Simulation summary

WSiGe (010) surface in Cmmm, #65, film 8.0 angstroms in thickness by RPBE → calculated VBM–CBM gap 0.00 eV
lutetium orthoaluminate (LuAlO3) in R32, #155 by DFT (PBEsol) → calculated VBM–CBM gap 4.18 eV
boron monophosphide (BP) in P63/mmc, #194, ultrathin sheet, 3-layer slab by MS2 → calculated VBM–CBM gap 0.44 eV [experiment: bulk BP (F-43m): band gap 2.1 eV]
orthorhombic GeS in Pnma, sheet, 2 layers by HSE06@PBE → calculated VBM–CBM gap 2.07 eV [experiment: GeS (Pnma): band gap 1.6 eV (nanostructure, 60 layers, absorption edge)]
HfSn2S2Se4 in Cm by PBE+D3(BJ) → calculated VBM–CBM gap 0.30 eV
caesium chloride (CsCl), thin (110)-oriented layer, ~14 Å thick, outermost Cl replaced by I by DFT (PBEsol) → calculated VBM–CBM gap 3.31 eV
boron nitride (BN) in P-6m2, #187, ultrathin sheet, 3-layer slab by HSE06@PBE → calculated VBM–CBM gap 5.77 eV [experiment: BN (P-6m2): optical gap 6.1 eV (film, 1 layer, 10 K, deep-UV reflectance and photoluminescence)]
GaAlNP (11-20) surface in R3m, #160, film 5.3 angstroms in thickness by HSEsol → calculated VBM–CBM gap 1.56 eV
WRuO4, (100) film, about 10 Å thick ({110} on the underlying tetragonal axes) by HSE06 hybrid DFT → calculated VBM–CBM gap 0.00 eV
ordered ZnSe0.5Te0.5 in R3m, #160 by PW91 → calculated VBM–CBM gap 0.57 eV [experiment: ZnSe0.5Te0.5 (alloy, F-43m): band gap 2.3 eV]
In2GaP3 (11-20) surface in P3m1, #156, film 4.1 angstroms in thickness by PBE0@PBE → calculated VBM–CBM gap 3.19 eV
ordered Ta0.25Nb0.75NO in P1, #1 by DFT (PBEsol) → calculated VBM–CBM gap 1.60 eV